Computed values

Task: estimate the diffusion Monte Carlo on cohesion (with LDA's fixed nodes) result for MgAl₁₀O₁₆ (space group No. 160).
Answer: DMC cohesive energy 6.34 eV per atom

Q: What does DFT (r2SCAN) give for half-Heusler LiGaSi?
A: The mean atomic volume is 16.5 A^3/atom.
In experiments on it, the volume is 18.83 Å³/atom (diffraction).